DFT results

Crystal, Symmetry, System, experiment, Theory, Remark, Result
C6N4, "P21/c, monoclinic", -, -, HSE06+D3, -, calculated energy gap 3.24 eV
Ga3BP4, Amm2, -, -, MACE-MPA-0 (machine-learned potential), -, lowest q = 0 optical phonon frequency ν_opt (minus sign if imaginary) 80.24 cm^-1
tetragonal Mo2B, "I4/mcm, tetragonal", +1% biaxial (001) strain at constant perpendicular cell length, -, PET-OMat-S (machine-learned potential), -, strain energy 4.698 meV/atom; half-trace of the in-plane stress tensor (compression negative) 6.004 GPa
RbIn2GaI4, "P2/m, monoclinic", -, -, GAM, -, formation enthalpy -0.84 eV atom⁻¹
LaPd4Al2, I4/mmm, -, -, DFT-r2SCAN, -, atomic volume 17.3 Å3/atom
Heusler Ni2CuSn, -, under biaxial strain of -2% in the (111) plane, unstrained Ni2CuSn (Fm-3m): volume 13.05 Å³/atom (diffraction), r2SCAN+SOC, -, atomic volume 12.6 Å3/atom
Ca2Ga2O5, "Ima2, orthorhombic", +2.4% axial strain in the [010] direction, -, DFT-PBEsol, -, calculated energy gap 2.15 eV
Pb2CdSnSe2S2, "Pm, monoclinic", -, -, PET-MAD-S 1.6 (machine-learned potential), -, formation enthalpy -0.61 eV atom⁻¹
MnFe2PdPt2, "P4mm, tetragonal", lattice fixed to that of MnFe2PdNi2, -, r2SCAN-L, -, calculated energy gap 0.00 eV
FeBiO4, "I41/a, tetragonal", at a pressure of 3 GPa, -, DFT-HSE06, "doubtful: the run may have ended in a false, metastable or unconverged electronic or spin state", DOS near E_F (about ±0.4 eV) 0.100 states/eV per atom; spin polarisation in the vicinity of the Fermi level -38.06 %; largest single-site spin moment (m_max) 3.087 μB
AgInSe2, "R-3m, rhombohedral", -, "a = 3.947, c = 19.884 Å (α-NaFeO2 type, 300 K, metastable high-pressure phase at 1 bar); AgInSe2 (chalcopyrite, I-42d): density 5.81 g/cm³ (X-ray)", DFT-r2SCAN, -, lattice constant a 3.965 angstrom; unit cell dimension c 19.89 angstrom; ρ 7.002 g/cc; average nearest-neighbor distance 2.806 angstrom; minimum first-shell distance around In 2.786 angstrom; longest In–X distance (X = first-shell neighbor) 2.786 angstrom
MAX-phase Mo2GaC, -, +1.5% axial strain in the [11-20] direction, -, optB86b-vdW, -, DOS near E_F (about ±0.2 eV) 0.585 states/eV per atom
Pt5NiAu4, "P4/mmm, tetragonal", -, -, TASK, -, total magnetic moment per atom 0.19 μB/atom
AgInAl5, P4/mmm, -, -, DFT (LDA), -, DOS near E_F (about ±0.2 eV) 0.365 states/eV per atom
RbPaF6, "Cmme, orthorhombic", at a pressure of 7.5 GPa, RbPaF6 (Cmme) at ambient pressure: volume 17.73 Å³/atom (diffraction), rVV10, -, atomic volume 15.0 Å3/atom
GeSb4Se7, P-3m1, -, -, r2SCAN+rVV10, -, lattice constant a 4.019 angstrom; unit cell dimension c 22.53 angstrom; ρ 5.861 g/cc; average nearest-neighbor distance 2.812 angstrom; minimum first-shell distance around Sb 2.788 angstrom; longest Sb–X distance (X = first-shell neighbor) 2.998 angstrom